[DFT (LDA)] HfTaMoS6 in R3: net magnetic moment μ = 0.00 μB per atom
[WC] manganese trifluoride in C2/c, spiral order, spins rotating in 90° steps: net magnetic moment μ = 0.00 μB per atom
[HSEsol] NiAl2 in Fm-3m, in the PdAl2 lattice: net magnetic moment μ = 0.00 μB per atom
[DFT (r2SCAN)] MnRh2In in P4/mmm, ε_biax = -1% in the (001) plane: net magnetic moment μ = 1.15 μB per atom
[rev-vdW-DF2+SOC] Mn2CoGe in F-43m (remark: doubtful): net magnetic moment μ = 0.75 μB per atom [experiment: saturation moment per atom = 0.7475 μB (polycrystal, 5 K, SQUID)]
[vdW-DF2] Mo2VSe2Te4 in P3m1, +2% biaxial (0001) strain at constant perpendicular cell length: net magnetic moment μ = 0.12 μB per atom
[DFT (PBEsol)] CoAu2Ni2 in I4mm, on the lattice of CoPd2Ni2: net magnetic moment μ = 0.49 μB per atom
[vdW-DF-cx] TaMoCo in I4mm: net magnetic moment μ = 0.39 μB per atom
[SCAN] Fe3Pt in P4/mmm: net magnetic moment μ = 2.28 μB per atom [experiment: Fe3Pt (Cu3Au type, Pm-3m): saturation moment per atom = 2.24 μB (0 K, ordered state)]
[PBEsol+SOC] Sc2FeCo3 in R-3m, ε_biax = -1.6% in the (0001) plane: net magnetic moment μ = 0.43 μB per atom
[DFT (r2SCAN)] AuCuCoSn in Ama2: net magnetic moment μ = 0.40 μB per atom
[GAM] V3S2Te4 in P3m1, in the Nb3S2Te4 lattice: net magnetic moment μ = 0.36 μB per atom
[DFT (PBEsol)] MnCo4Ga3 in Pmmm, ε_biax = +2.4% in the (100) plane: net magnetic moment μ = 0.58 μB per atom
[DFT (PBEsol)] C12H16Cl2CuN4O2 in P-1: net magnetic moment μ = 0.03 μB per atom
[DFT (r2SCAN)] tetramanganese nitride in Pm-3m, ε_[111] = -1.6%, uniaxial: net magnetic moment μ = 2.79 μB per atom [experiment: unstrained Mn4N (Pm-3m): saturation moment per atom = 0.2 μB]
[DFT (PBEsol)] UPb2 in Cmmm: net magnetic moment μ = 0.90 μB per atom
[DFT (LDA)] Co2CuAl in P4/mmm: net magnetic moment μ = 0.27 μB per atom
[DFT (LDA)] Ba3SrFe2O6 in C2: net magnetic moment μ = 0.49 μB per atom
[hybrid DFT (HSE06)] Tl2MnSiS4 in I-42m: net magnetic moment μ = 0.00 μB per atom
[DFT (r2SCAN)] Fe3CoPt2 in P2/m, ε_biax = -3.6% in the (010) plane: net magnetic moment μ = 1.91 μB per atom
[DFT (PBEsol)] BaCaRh2O8 in C2: net magnetic moment μ = 0.17 μB per atom
[DFT (r2SCAN)] CsLiFeS2 in Cmme, UUD spin structure: net magnetic moment μ = 0.27 μB per atom
[PBEsol+U] Eu2Au4AgSn3 in P-4m2: net magnetic moment μ = 1.41 μB per atom
[DFT (PBEsol)] MgLa2CrO6 in R-3, ε_biax = -1.6% in the (0001) plane: net magnetic moment μ = 0.20 μB per atom